Calculated properties

compound	symmetry	case	method	remark	result	measured
LiVIr2	Fm-3m	-	r²SCAN	-	bulk elastic modulus 246 GPa	-
CsCl-type thallous bromide	-	-	r²SCAN+rVV10	-	E_form -0.95 eV/atom	formation enthalpy -41.2 kcal/mol, or -0.893 eV/atom (298 K)
MgP₂H₄	I4̄m2	-	r²SCAN	-	V/N 20.1 Å3/atom	-
cotunnite-type calcium difluoride	-	no spin	r²SCAN	-	V/N 12.3 Å3/atom	CaF2 (Fm-3m): volume 13.59 Å³/atom (diffraction)
KCrF₆	R3̄	-	r²SCAN+U	-	E_form -2.61 eV/atom	-
Li₂NiO₂F	C2/m	-	r²SCAN+U	-	V/N 8.2 Å3/atom	-
TmAgTe₂	P3m1	gap: HSE06, wavelength: 589, thickness: 500	PBE with independent particles and HSE06's gap, at 589 nm	4f levels left out	refractive index at 589 nm (for photon energies below the direct gap) 3.43; birefringence Δn at 589 nm for a photon energy below the direct gap 0.090	-
Ca₃Cu₂O₄Cl₂	I4/mmm	double counting: following, kelvin: 600	PBEsol+DMFT at 600 K	-	magnetic-ion contribution to the states at the poorer edge of the DMFT gap (0 if there is no gap or a wide band sets it) 66 %	-
Li₂SrCdAs₂	Pmc2₁	-	r²SCAN	-	E_form -0.89 eV/atom	-
GdCu₂I₄Br	I4/m	-	r²SCAN	-	density 5.38 g/cc; E_hull (compound itself excluded from the hull) 59 meV/atom; cohesive energy Ec 3.21 eV/atom	-
CsZn4AsP2	P4/mmm	-	HSE	-	theoretical smallest direct band-gap energy Eg,dir 0.87 eV; density 4.89 g/cc; E_hull (compound itself excluded from the hull) 10 meV/atom	-
K2CrF5	P4/mmm	-	r²SCAN+U	-	theoretical smallest direct band-gap energy Eg,dir 3.44 eV	-
KY₂MnO₅	Immm	-	r²SCAN+U	-	magnetic moment 0.00 μ_B/atom	-
LaPtAs	P6₃/mmc	-	r²SCAN+rVV10	-	V/N 22.2 Å3/atom	-
InRhO3	Pnma	-	HSE	-	theoretical energy gap 2.22 eV	-
cobalt blue (CoAl₂O₄)	-	-	r²SCAN	-	bulk elastic modulus 212 GPa	-
AgGaSnSe4	I-4	-	HSE	-	theoretical smallest direct band-gap energy Eg,dir 1.84 eV	-
Pd4Zn3Al	P4/mmm	-	r²SCAN	-	V/N 14.0 Å3/atom	-
MnBr₂ (manganese dibromide)	P1̄	-	r²SCAN+rVV10	-	density 4.36 g/cc; E_hull (compound itself excluded from the hull) 45 meV/atom; cohesive energy Ec 3.32 eV/atom	MnBr2 (P-3m1): cohesive energy 3.09 eV per atom (heats of formation); MnBr2 (hexagonal, P-3m1): density 4.39 g/cm³
CsAg2VS4	I-42m	-	GGA-PBE	-	V/N 25.8 Å3/atom	-
GdMoB₂	Pnma	-	r²SCAN	-	density 8.52 g/cc; E_hull (compound itself excluded from the hull) 99 meV/atom; cohesive energy Ec 5.91 eV/atom; density of states at the Fermi level 0.49 per eV per atom	-
LiNiSe2	P-3m1	-	r²SCAN+rVV10	-	ratio of Se(p) PDOS to total DOS at EF 71 %	-
MnFe2CoB4	Pm	-	GGA-PBE	-	V/N 8.0 Å3/atom	-
LaYCl₆	P1̄	-	r²SCAN	-	theoretical energy gap 4.30 eV	-